Simulation summary

Formula; Space group; System; Functional; Remark; Result; experiment
ilmenite-type ZnGeO3; -; -; GGA-PBEsol; doubtful: two programs disagree under PBEsol; Δn (n_e − n_o) -0.047; -
In3NSb2; P3m1, #156; -; GGA-PBEsol; -; E_f 0.3 eV atom⁻¹; -
ordered Al0.6In0.4P0.8Sb0.2; P1, #1; -; HISS; -; "empirically predicted hardness H_V 6.688 GPa; longitudinal sound velocity v_l (polycrystalline) 5.966 km s⁻¹; S-wave velocity of the polycrystalline material 3.368 km s⁻¹; θ_D from the mean sound velocity 388.5 K"; -
AuGaSe2; R-3m, #166; constrained to the AuAlSe2 lattice; GGA-PBEsol; -; DOS within ~0.2 eV of E_F 0.064 states/eV per atom; -
TiPt2Se4Te2; P-3m1; +1% uniaxial strain along [11-20]; HSE06+D3(BJ); -; "DOS within ~0.2 eV of E_F 0.173 states/eV per atom; spin polarisation near the Fermi level 38.93 %; maximum atom-resolved spin moment 0.512 Bohr magnetons; total energy per atom referenced to zero strain -2.114 meV/atom; uniaxial stress (+ tensile, − compressive) 0.727 GPa"; -
AcAgOSe; P4/nmm, #129; -; HISS; -; calculated bandgap 2.4 eV; -
cubic TiAl3; -; -; WC; -; "DOS within ~0.2 eV of E_F 0.600 states/eV per atom; average Fermi velocity 5.044 10⁵ m/s"; -
K2RuO2Cl4; I4/mmm; -; MACE-MPA-0 (machine-learned potential); -; volume per atom 28 Å³/atom; -
W3S8O; Cmmm; -; r²SCAN; -; volume per atom 26 Å³/atom; -
LaPdIn2Si; Imm2, #44; -; r²SCAN; without LO-TO splitting; highest phonon wavenumber at q = 0 (without LO–TO splitting) 317 1/cm; -
MgZn2O3; P3m1; +3% biaxial strain in the (0001) plane; r2SCANh; -; calculated bandgap 2.6 eV; MgZn2O3 (alloy, P63mc): band gap 3.99 eV (film, optical transmission)
In2SeS; Cm; -; PBEsol on HSE06 bands+SOC; -; "electron mobility (directional average, 300 K) 159.9 cm² V⁻¹ s⁻¹; longitudinal electron mobility (parallel to stress, 300 K) 119.2 cm² V⁻¹ s⁻¹; electron mobility μ_e at 300 K averaged over directions normal to the stress axis 180.3 cm² V⁻¹ s⁻¹; orientation-averaged mobility of holes at 300 K 104.8 cm² V⁻¹ s⁻¹; hole mobility along the stress direction at 300 K 94.02 cm² V⁻¹ s⁻¹; 300 K mobility of holes averaged over directions perpendicular to the stress 110.2 cm² V⁻¹ s⁻¹"; -